First-principles data

| Formula | Symmetry | Case | expt. | Theory | Remark | Result |
|---|---|---|---|---|---|---|
| sphalerite (zinc sulfide) | - | (111) plane strained biaxially by -2% | ZnS (cubic, F-43m): thermal conductivity 27 W/(m K) (single crystal, undoped); unstrained ZnS (F-43m): thermal conductivity 27 W/(m K) (300 K); unstrained ZnS (sphalerite, F-43m): thermal conductivity 26.6 W/(m K) | DFT-PBEsol | - | lowest ω_opt(Γ) (< 0 if imaginary) 289.9 cm^-1; lattice thermal conductivity (κxx + κyy + κzz)/3 at room temperature 44.24 W/m·K; κL perpendicular to c at room temperature 42.47 W/m·K; c-axis lattice thermal conductivity at room temperature 47.79 W/m·K; orientation-averaged phonon thermal conductivity at room temperature for isotopically pure material 51.80 W/m·K |
| Zn₄P₂IBr | I4̄, No. 82 | - | - | DFT-PBEsol | - | lowest ω_opt(Γ) (< 0 if imaginary) 42.61 cm^-1; average electronic part of the relative permittivity 7.102; n_avg (long-wavelength limit, mean over directions) 2.665; refractive index difference ne − no 0.002 |
| LiYSTe | R3̄m, No. 166 | - | - | PET-OMAD-S (machine-learned potential) | - | lowest ω_opt(Γ) (< 0 if imaginary) 57.03 cm^-1 |
| SnPtS2Te2 | P3m1 | -1% biaxial strain in the (0001) plane | - | rVV10 | doubtful: it relaxed to a cell whose proportions differ from the given one's by over 8% | lowest ω_opt(Γ) (< 0 if imaginary) 26.99 cm^-1 |
| Cs2SnP2 | Ibam | - | - | DFT-HSE06 | - | lowest ω_opt(Γ) (< 0 if imaginary) 35.51 cm^-1 |
| ZnHg₂MgS₄ | P3m1, No. 156 | - | - | PET-OMAD-S (machine-learned potential) | - | lowest ω_opt(Γ) (< 0 if imaginary) 20.43 cm^-1; lattice thermal conductivity (κxx + κyy + κzz)/3 at room temperature 1.567 W/m·K; κL perpendicular to c at room temperature 1.987 W/m·K; c-axis lattice thermal conductivity at room temperature 0.726 W/m·K; orientation-averaged phonon thermal conductivity at room temperature for isotopically pure material 1.596 W/m·K |
| ZnLiRbO₂ | I4̄m2, No. 119 | - | - | DFT-PBEsol | - | lowest ω_opt(Γ) (< 0 if imaginary) 48.87 cm^-1 |
| Ag3LuBr6 | R3 | - | - | DFT-PBEsol | - | lowest ω_opt(Γ) (< 0 if imaginary) 29.44 cm^-1; average electronic part of the relative permittivity 5.017; n_avg (long-wavelength limit, mean over directions) 2.240; refractive index difference ne − no 0.005 |
| La2Ag2O5 | C2/m | -3% biaxial strain in the (100) plane | - | DFT-PBEsol | - | lowest ω_opt(Γ) (< 0 if imaginary) 64.82 cm^-1 |
| SnScTe | P4/nmm, No. 129 | - | - | PET-OMat-S (machine-learned potential) | - | lowest ω_opt(Γ) (< 0 if imaginary) 28.35 cm^-1 |
| c-zirconium(IV) nitride | I4̄3d, No. 220 | - | - | DFT-PBEsol | - | lowest ω_opt(Γ) (< 0 if imaginary) 140.5 cm^-1 |
| MgSe (magnesium selenide) | R3m, No. 160 | uniaxial strain ε = -0.8% along [11̄00] | - | DFT-PBEsol | - | lowest ω_opt(Γ) (< 0 if imaginary) 46.64 cm^-1; lattice thermal conductivity (κxx + κyy + κzz)/3 at room temperature 13.13 W/m·K; κL perpendicular to c at room temperature 13.53 W/m·K; c-axis lattice thermal conductivity at room temperature 12.33 W/m·K; orientation-averaged phonon thermal conductivity at room temperature for isotopically pure material 13.96 W/m·K |
| GaAl₂SrSi | I4mm, No. 107 | - | - | DFT-r2SCAN | - | lowest ω_opt(Γ) (< 0 if imaginary) 106.3 cm^-1 |
| SnGeSi | P3m1, No. 156 | - | - | DFT-r2SCAN | - | lowest ω_opt(Γ) (< 0 if imaginary) 35.67 cm^-1 |
| 1T-SnSe2 | P-3m1 | +3% shear strain between [11-20] and [1-100] | - | HSE06+D3 | - | lowest ω_opt(Γ) (< 0 if imaginary) 116.5 cm^-1 |
| SrAuAg | P-6m2 | - | - | PET-OMat-S (machine-learned potential) | - | lowest ω_opt(Γ) (< 0 if imaginary) 57.93 cm^-1 |